Formula	Space group	System	Functional	Remark	Result	experiment
ScNbN2I2	P-6m2, No. 187	-	MACE-MPA-0 (machine-learned potential)	doubtful: it relaxed to a cell whose proportions differ from the given one's by over 8%	formation energy per atom -0.54 eV atom⁻¹	-
Cd2SeTe	P3m1, No. 156	-1.5% (0001) biaxial strain	PBE0@PBE	-	calculated band gap Eg 1.51 eV	-
Ga6Sb5Bi	P-4m2	-	DFT (r2SCAN)	-	formation energy per atom -0.19 eV atom⁻¹	-
ScCd2	Fd-3m, No. 227	-	DFT-PBE	-	density of states within about 0.2 eV of the Fermi energy 1.127 states/eV per atom	-
Sc2Y3In3O12	R3, No. 146	-	MACE-MPA-0 (machine-learned potential)	-	V/N 13.5 Å³ per atom	-
Fe3Co4Ni5	P2/m, No. 10	-	MACE-MPA-0 (machine-learned potential)	-	bulk modulus B 189 GPa	-
Co4GeSn	P-6m2, No. 187	at 7.5 GPa	LAK	-	density of states within about 0.2 eV of the Fermi energy 0.919 states/eV per atom	-
Al2PAs	P3m1, No. 156	uniaxial strain ε = -0.8% along [0001]	GW (G0W0 from PBE)	-	calculated band gap Eg 2.40 eV	-
TiGeO4	F-43m	on the lattice of SiGeO4	PBE0	-	calculated band gap Eg 7.88 eV	-
spinel nickel orthogermanate	-	+1.5% biaxial strain parallel to (001), zero out-of-plane strain	PBEsol0	-	calculated band gap Eg 4.22 eV	-
HfTi3O8	Cm, No. 8	-	GFN1-xTB (tight binding)	doubtful	hole effective mass (harmonic mean over directions) 4.237 m_0	-
orthorhombic WSnO4	-	+2% (100) biaxial strain	PET-OMAD-S (machine-learned potential)	-	V/N 14.0 Å³ per atom	unstrained WSnO4 (Pnna): volume = 13.65 Å³/atom (diffraction)
27R-SiC	R3m	+1% biaxial strain in the (0001) plane	DFT-PBEsol	-	V/N 10.5 Å³ per atom	unstrained SiC (27-layer polytype, R3m): volume = 10.34 Å³/atom (diffraction)
SrHgPI	Pmm2, No. 25	-	PW91	doubtful	hole effective mass (harmonic mean over directions) 0.927 m_0	-
Sn2GeSe3	P-3m1	-	MACE-MPA-0 (machine-learned potential)	-	formation energy per atom -0.36 eV atom⁻¹	-
ZrCr6GaSn5	P-6m2	-	DFT-PBE	-	V/N 16.7 Å³ per atom	-